Calculated properties

Compound, Symmetry, Case, Method, Calculated band-gap energy [eV], experiment
RbLi2As, Fm-3m, -, TASK, 2.90, -
wurtzite GaN, P63mc, -, HSE06, 3.21, band gap = 3.42 eV (wurtzite)
CuAu-ordered copper indium sulfide, "P-4m2, no. 115", -, r²SCAN0, 2.02, CuInS2 (I-42d): band gap = 1.5 eV (optical absorption and thermoreflectance)
alpha-quartz SiO2, P3221, -, TASK, 8.82, "band gap = 8.9 eV (hexagonal, direct)"
Ca2NF (calcium nitride fluoride), "I4_1/amd, no. 141", -, LDA, 1.58, -
NiPtGeSi, "Pmm2, no. 25", at p = 2.5 GPa, HSE06, 0.00, -
AgPt2Ti, "I4/mmm, no. 139", -, HSEsol, 0.00, -
Pd3SeS5, "R3, no. 146", -, HISS, 0.00, -
Lu2S2Te, "P-3m1, no. 164", -, r²SCANh, 2.38, -
CdZn2S2Se, I-4m2, at 1 GPa, HSE06, 2.50, -
ZrInLiSe3, "P2_1/m, no. 11", -, r²SCAN0, 1.80, -
AlSb (aluminum antimonide), "P6_3/mmc, no. 194", "+2% (0001) biaxial strain, out-of-plane dimension fixed", r²SCAN, 0.00, "unstrained AlSb (zincblende, F-43m): band gap = 1.6 eV (0 K)"
B4P3Sb, "Amm2, no. 38", +1.5% uniaxial strain parallel to [001], r²SCAN, 0.46, -
Ti2PbCaO6, "Pmm2, no. 25", -, HSE06, 4.07, -
tetragonal barium titanium oxide, -, "biaxial ε_∥ = -1.6%, (110) plane", SOGGA, 1.83, BaTiO3 (P4mm): band gap = 3.3 eV (n-type)
AgTaO3 (silver tantalate), "C2/m, no. 12", "biaxial ε_∥ = -1.6%, (010) plane", r²SCAN, 2.30, -